Simulation summary

| Crystal | Symmetry | System | expt. | Method | Remark | Result |
|---|---|---|---|---|---|---|
| anatase hafnia | - | - | HfO2 (monoclinic, P21/c): smallest direct gap 5.61 eV (powder, 300 K, diffuse reflectance) | LDA | - | theoretical minimum direct band gap 4.713 eV |
| TaNbCN | P3m1 | - | - | BLYP | - | ΔH_f -0.60 eV atom⁻¹ |
| rock-salt strontium sulfide | - | -1.2% uniaxial strain along [111] | unstrained SrS (Fm-3m): volume 27.27 Å³/atom (diffraction) | PBEsol | - | volume 26.6 Å3/atom |
| Pt (platinum) | - | - | plasma energy 5.15 eV (Drude fit by eye to infrared optical constants) | LDA | - | DOS within ~0.2 eV of E_F 1.739 states/eV per atom; avg. Fermi velocity v_F 4.402 10⁵ m/s; ħω_p (directional average) 9.055 eV; product of resistivity and electron mean free path, averaged over directions 3.395 10⁻¹⁶ Ω m² |
| rutile GeO2 | P42/mnm | at 12 GPa | GeO2 (P42/mnm) at ambient pressure: volume 9.20 Å³/atom (diffraction) | PBE | - | volume 9.3 Å3/atom |
| fluorite-type titanium hydride | - | - | volume 7.42 Å³/atom (diffraction) | PBE | - | volume 7.2 Å3/atom |
| PtCu2Al | P-3m1 | - | - | EAM (force field) | - | volume 13.2 Å3/atom |
| AlBAs2 | P-4m2 | +0.5% uniaxial strain along [100] | - | PBE+D3(BJ) | - | theoretical minimum direct band gap 0.645 eV |
| zinc-blende CdTe | F-43m | -1.5% uniaxial strain along [001] | unstrained CdTe (cubic ZnS type, F-43m): bulk modulus 42 GPa (mean cation polyhedral modulus, equals crystal's by symmetry) | PBEsol | - | compression modulus 42 GPa |
| antifluorite Rb2Se | Fm-3m | -0.75% biaxial strain in the (001) plane | - | LDA | doubtful | harmonic average of the effective mass of holes over crystal directions 2.210 m_0 |
| ordered Ga0.5Al0.5As | R-3m | - | - | PBE | doubtful: it includes the strain energy of another functional's geometry | ΔH_f -0.11 eV atom⁻¹ |
| quartz (silica) | P3121 | +1% biaxial strain in the (0001) plane, other dimensions held | - | Tersoff (force field) | - | E_strained − E_unstrained 1.344 meV per atom; average of the two in-plane principal stresses (tension taken as positive) 1.596 GPa |
| CaCN2 (calcium cyanamide) | R-3m | - | volume 14.54 Å³/atom (diffraction) | PBEsol | - | volume 14.3 Å3/atom |
| B32 InNa | - | - | volume 24.63 Å³/atom (diffraction) | MACE-MPA-0 (machine-learned potential) | - | volume 25.9 Å3/atom |
| ringwoodite (magnesium orthosilicate) | - | at 7.5 GPa | Mg2SiO4 (forsterite, Pnma) at ambient pressure: band gap 8.8 eV | HSE06@PBE | - | theoretical bandgap 7.37 eV |
| alpha-titanium | P63/mmc | - | resistivity 39 μΩ cm (polycrystal, 273 K, handbook value) | PBEsol | - | bulk resistivity at room temperature 52.1 micro-ohm cm |
| C14 Mg2Ca | - | - | volume 28.74 Å³/atom (293 K, diffraction) | PBEsol | - | volume 27.6 Å3/atom |
| NbSe (niobium monoselenide) | Pm-3m | - | - | PBEsol | - | Poisson's ratio (Voigt–Reuss–Hill average) 0.328; longitudinal wave speed c_L in a polycrystal 5.444 km s⁻¹; S-wave velocity of the polycrystalline material 2.753 km s⁻¹; Debye temperature from elastic constants 334.7 K |
| Sc2GaN3 | I4/mmm | -4.5% uniaxial strain along [001] | - | MACE-MPA-0 (machine-learned potential) | - | E_strained − E_unstrained 19.32 meV per atom; axial stress under uniaxial loading (tensile positive) -13.26 GPa |
| wurtzite magnesium oxide | - | - | MgO (magnesia, Fm-3m): band gap 7.8 eV | PBEsol | - | theoretical bandgap 3.39 eV |
| zinc-blende ZnSe | F-43m | +1.5% biaxial strain in the (001) plane | unstrained ZnSe (zinc blende, F-43m): highest zone-centre phonon 205 cm⁻¹ (powder, 300 K, Raman scattering) | PBEsol | without LO-TO splitting | highest-frequency Γ mode without LO–TO splitting 206 cm⁻¹ |
| hexagonal niobium diboride | - | at 4 GPa | - | rev-vdW-DF2 | - | DOS within ~0.2 eV of E_F 0.339 states/eV per atom; avg. Fermi velocity v_F 8.280 10⁵ m/s |
| HfMoN | P3m1 | - | - | MACE-MPA-0 (machine-learned potential) | - | volume 13.4 Å3/atom |
| WGe | P-6m2 | - | - | r2SCAN | - | volume 15.8 Å3/atom |
| CdTl2Cl4 | I4/mmm | on the lattice of Cs2CdCl4 | - | WC | - | average electron effective mass 0.45 m_0 |
| white tin (tin) | - | +4.5% biaxial strain in the (001) plane, other dimensions held | - | PBE | - | frequency of the lowest Γ-point optical mode (negative values denote imaginary frequencies) 29.07 cm⁻¹ |
| α-NiS | P63/mmc | - | - | r2SCAN | - | DOS within ~0.2 eV of E_F 0.604 states/eV per atom; avg. Fermi velocity v_F 3.643 10⁵ m/s; ħω_p (directional average) 4.618 eV; basal-plane Drude plasma energy ħω_p 3.976 eV; intraband plasma frequency ω_p (E ∥ c) 5.690 eV; product of resistivity and electron mean free path, averaged over directions 10.83 10⁻¹⁶ Ω m² |
| AlCuAgTi | P4mm | - | - | SevenNet-0 (machine-learned potential) | doubtful: it relaxed to a cell whose proportions differ from the given one's by over 8% | C44 70.31 GPa; Poisson's ratio (Voigt–Reuss–Hill average) 0.368; longitudinal wave speed c_L in a polycrystal 5.090 km s⁻¹; S-wave velocity of the polycrystalline material 2.329 km s⁻¹; Debye temperature from elastic constants 317.8 K |
| WCu | P4/nmm | - | - | PBEsol | - | density 14.81 g/cm^3; mean nearest-neighbor separation 2.569 Å; a-axis length 3.176 Å; lattice parameter c 5.497 Å; ⟨d⟩ from the W site to its 14 NNs 2.822 Å |
| ordered Sn0.75Si0.25C | P-43m | - | - | PET-OMAD-S (machine-learned potential) | - | compression modulus 148 GPa |
| B2 AlIr | - | - | - | PBE | doubtful | DOS within ~0.2 eV of E_F 0.255 states/eV per atom; avg. Fermi velocity v_F 3.853 10⁵ m/s |
| TaHfC | R3m | - | - | r2SCAN | - | theoretical bandgap 0.00 eV |